Computed values

We ran DFT-LDA on a free-standing 2D crystal of monoclinic ordered W0.5Mo0.5Te2 (space group Cm, No. 8) (1 monolayer) and found that its calculated smallest direct gap is 1.007 eV.
We ran PBEsol+D3(BJ) on gamma-gallium selenide (space group R3m, No. 160) and found that its calculated smallest direct gap is 0.872 eV. Experiment gives GaSe (R3m) a band gap of 2.01 eV (295 K, photoluminescence peak).
We ran r2SCAN+D4 on the (101) facet of tetragonal Bi2O2Se (bismuth oxyselenide) (space group I4/mmm, No. 139) (11.1 Å thin film) and found that its calculated smallest direct gap is 1.839 eV.
When the (111) surface of Cu2O (space group Pn-3m) (7.3 Å film) is calculated with DFT (PBE), the calculated smallest direct gap is 0.600 eV. As measured, bulk Cu2O (cuprite, Pn-3m) has a band gap of 2.17 eV (single crystal, 1.2 K, optical absorption).
When the orthorhombic ordered Sc0.8In0.2N (010) surface (space group Immm, No. 71) (4.6 Å thin film) is calculated with DFT (PBE), the calculated smallest direct gap is 1.099 eV.
We ran DFT (PBEsol) on rhombohedral ordered MgS0.8Te0.2 (space group R-3m, No. 166) (remark: doubtful: the gap is so narrow that the bands may be crossed or inverted) and found that its calculated smallest direct gap is 0.863 eV.
We ran r2SCAN+D4 on orthorhombic ordered In0.5Ga0.5Se (space group Pmn21, No. 31) and found that its calculated smallest direct gap is 0.894 eV.
We ran DFT (PBEsol) on the rhombohedral ordered In0.2Ga0.4Al0.4P (11-20) surface (space group R3m, No. 160) (7.8 Å thin film) and found that its calculated smallest direct gap is 1.538 eV.
We ran DFT (PBEsol) on the (101) surface of SrFe2As2 (space group I4/mmm) (3.8 Å film) (remark: doubtful) and found that its calculated smallest direct gap is 0.245 eV.
When a free-standing 2D crystal of rhombohedral Y2Se3 (yttrium(III) selenide) (space group R-3m, No. 166) (2L) is calculated with DFT-LDA, the calculated smallest direct gap is 2.256 eV.
We ran PBE+D3(BJ) on the (100) surface of GeSiO4 (space group Pmn21) (4.1 Å film) and found that its calculated smallest direct gap is 0.474 eV.
We ran r2SCAN meta-GGA on a slab model of the (110) surface of ordered Sc0.5In0.5N (approximately 9 Å thick, {100} in cubic notation, with yttrium replacing the outermost scandium) and found that its calculated smallest direct gap is 0.399 eV.
We ran r2SCAN+rVV10 on the (100) facet of tetragonal BiVO4 (bismuth vanadate) (space group P4/nbm, No. 125) (8.4 Å thin film) and found that its calculated smallest direct gap is 1.768 eV.
We ran rev-vdW-DF2 on a sheet of Tl3As5O9 (space group P31m) (1 layer) and found that its calculated smallest direct gap is 1.999 eV.
We ran HSE06 hybrid DFT on the trigonal TlAlPAs (11-20) surface (space group P3m1, No. 156) (6.2 Å thin film) and found that its calculated smallest direct gap is 1.489 eV.
We ran HSE03 on the (100) surface of Ga3PAs2 (space group Imm2) (5.9 Å film) and found that its calculated smallest direct gap is 1.215 eV.
We ran PBE+D3 on the rhombohedral ordered Ga0.4Al0.6As0.8Sb0.2 (11-20) surface (space group R3m, No. 160) (4.1 Å thin film) and found that its calculated smallest direct gap is 1.875 eV.
We ran HSE06 hybrid DFT on the (110) surface of ZnSnSb2 (space group I-42d) (9.0 Å film) and found that its calculated smallest direct gap is 1.136 eV. In the lab, bulk ZnSnSb2 (chalcopyrite, I-42d) shows a band gap of 0.4 eV (298 K).
When fluorite-type barium chloride is calculated with PBE0@PBE, the calculated smallest direct gap is 7.636 eV.
When monoclinic AlPN2 (space group C2/m, No. 12) is calculated with PBE0@PBE, the calculated smallest direct gap is 3.379 eV.
When rutile TiO2 (space group P42/mnm) is calculated with DFT (PBE), the calculated smallest direct gap is 1.779 eV. In experiments on it, the smallest direct gap is 3.2 eV (rutile).
When the (110) surface of zinc-blende CdSe (space group F-43m) (13.1 Å film) is calculated with HSE06 hybrid DFT, the calculated smallest direct gap is 1.997 eV. In experiments on bulk CdSe (sphalerite, F-43m), the band gap is 1.7 eV (300 K, direct).
When the (100) surface of Ga5P2As3 (space group Imm2) (5.9 Å film) is calculated with DFT (PBEsol), the calculated smallest direct gap is 0.504 eV. In experiments on bulk GaAs0.6P0.4 (alloy, F-43m), the band gap is 1.91 eV (300 K).
When a free-standing 2D crystal of monoclinic ordered Sn0.5Ge0.5SSe (space group Pm, No. 6) (2L) is calculated with rev-vdW-DF2, the calculated smallest direct gap is 0.294 eV.